Calculated properties

BaHfSn$_2$O$_6$ (space group P4mm) | MACE-MPA-0 (machine-learned potential) (remark: without LO-TO splitting) | top zone-centre optical mode: 694 cm⁻¹
ordered Ba$_{0.5}$Ca$_{0.5}$TiO$_3$ (space group P4/mmm) | SevenNet-0 (machine-learned potential) | volume per atom: 12.4 Å3/atom
Ta$_5$Sb (space group Cmmm) | DFT (LDA) | DOS near E$_F$ (about ±0.2 eV): 0.748 states/eV per atom | ΔE (vs. P2/m phase): 2.80 meV/atom
ordered ScHf$_{2.5}$Zr$_{0.5}$N$_4$ (space group I4/mmm), under 6 GPa | DFT (LDA) | DOS near E$_F$ (about ±0.4 eV): 0.282 states/eV per atom
Pd$_4$AuCuSn$_4$ (space group Pm), +3.6% [010] uniaxial strain | DFT-r2SCAN (remark: doubtful) | total energy per atom referenced to zero strain: 7.322 meV/atom
C22H24S2 (space group P-1) | DFT (LDA) | calculated minimum direct energy gap: 2.721 eV
Fe$_5$Co$_4$Pd (space group P4/mmm) | MACE-MPA-0 (machine-learned potential) | E$_{form}$: -0.03 eV per atom
Li$_2$MnCl$_4$ (space group I$\bar{4}$2m), +1.6% biaxial strain parallel to (001) | PBEsol+DMFT | largest screened d-shell local moment in the paramagnetic phase: 4.840 Bohr magnetons | maximum equal-time d-shell moment: 4.856 Bohr magnetons
WC-type MoC, +1.5% biaxial strain parallel to (0001) | DFT-PBEsol | DOS near E$_F$ (about ±0.2 eV): 0.219 states/eV per atom | average band velocity magnitude at E$_F$: 5.646 10⁵ m/s | total energy per atom referenced to zero strain: 11.09 meV/atom | mean biaxial stress (tension positive): 11.23 GPa
Mn$_3$CdGe$_2$ (space group P6/mmm) | WC | total magnetic moment per atom: 1.14 Bohr magnetons per atom
RuIr$_3$ (space group Pm$\bar{3}$m), constrained to the FeIr$_3$ lattice | DFT-PBEsol | bulk modulus K: 492 GPa; vs measured: unstrained Ir0.75Ru0.25 (alloy, Fm-3m): bulk modulus 332 GPa (X-ray diffraction in a diamond anvil cell)
SrS3 (space group Aea2), +2.4% biaxial strain in the (001) plane | DFT (LDA) | directional harmonic mean hole mass ⟨1/m$_h$*⟩⁻¹: 0.601 mₑ | total energy per atom referenced to zero strain: 6.495 meV/atom | mean biaxial stress (tension positive): 1.828 GPa
PbWO$_4$ (space group I4$_1$/amd) | DFT-PBEsol | static ε$_r$: 20.4; vs measured: PbWO4 (I41/a): static permittivity 21.4 (ceramic, microwave frequency)
YTa$_7$O$_{19}$ (space group P$\bar{6}$c2), (0001)-plane biaxial strain: +1.5%, cell clamped out of plane | PET-OMAD-S+D3(BJ) (machine-learned potential) | total energy per atom referenced to zero strain: 7.916 meV/atom | mean biaxial stress (tension positive): 6.799 GPa
PdCoAu$_6$ (space group I4/mmm) | PET-OMat-S (machine-learned potential) | elastic constant C$_{44}$: 32.23 GPa | Poisson's ratio from the Hill-averaged bulk and shear moduli: 0.424 | polycrystalline longitudinal sound velocity: 3.166 km s⁻¹ | v$_t$ (polycrystal): 1.150 km s⁻¹ | Debye temperature from elastic constants: 151.6 K
Ti$_3$VB$_4$ (space group Cm), -0.75% [100] uniaxial strain | DFT-r2SCAN | volume per atom: 10.1 Å3/atom
La$_4$PbAsTe$_2$ (space group P2/m) | BLYP | DOS near E$_F$ (about ±0.2 eV): 0.402 states/eV per atom
Hf$_2$CrSi$_2$ (space group C2/m) | DFT-PBEsol | DOS near E$_F$ (about ±0.2 eV): 0.640 states/eV per atom | degree of spin polarisation around E$_F$: 17.57 % | largest local spin magnetic moment μ$_{spin}$: 0.747 Bohr magnetons
Co$_5$CuGa$_4$ (space group P4/mmm) | PET-OMat-S (machine-learned potential) | lowest q = 0 optical phonon frequency ν$_{opt}$ (minus sign if imaginary): 77.40 cm⁻¹
BeHgSiSe$_4$ (space group I$\bar{4}$) | revM11 | calculated bandgap: 6.48 eV
PbCdSn2TeSe3 (space group Pmmm) | DFT-HSE06 | calculated bandgap: 0.00 eV
CoPtAgCu (space group Pmm2) | DFT (LDA) (remark: doubtful: it includes the strain energy of another functional's geometry) | E$_{form}$: 0.20 eV per atom
ordered Hf$_{0.6}$Ti$_{0.4}$SSe (space group Cm) | HISS | calculated bandgap: 1.02 eV
Pb$_3$SnS$_4$ (space group C2/c), -0.5% [001] uniaxial strain | DFT-HSE06 | volume per atom: 26.0 Å3/atom
Nb3B4 (space group Immm), +1% biaxial strain in the (100) plane | DFT-r2SCAN | volume per atom: 10.6 Å3/atom; vs measured: unstrained Nb3B4 (Immm): volume 10.97 Å³/atom (diffraction)
Ti$_3$NbRu$_3$Co (space group Amm2) | vdW-DF-cx | total magnetic moment per atom: 0.16 Bohr magnetons per atom
Li$_2$CaZrAs$_4$ (space group P4mm), (110)-plane biaxial strain: +1.5%, cell clamped out of plane | optB88-vdW | DOS near E$_F$ (about ±0.2 eV): 0.347 states/eV per atom | total energy per atom referenced to zero strain: 3.724 meV/atom | mean biaxial stress (tension positive): 1.909 GPa
YPo (space group P6$_3$/mmc) | DFT-HSE06 | calculated bandgap: 0.00 eV
GeO$_2$ (space group P2$_1$/c) | DFT-r2SCAN | CBM effective mass: 0.41 mₑ
Al$_7$NSb$_6$ (space group I$\bar{4}$m2) | PET-OMat-S (machine-learned potential) (remark: without LO-TO splitting) | top zone-centre optical mode: 371 cm⁻¹
UIrAl (space group P$\bar{6}$2m) | N12 | E$_{form}$: -0.69 eV per atom
Nb$_3$Pt$_2$ (space group I4/mmm) | AM05 | DOS near E$_F$ (about ±0.2 eV): 0.802 states/eV per atom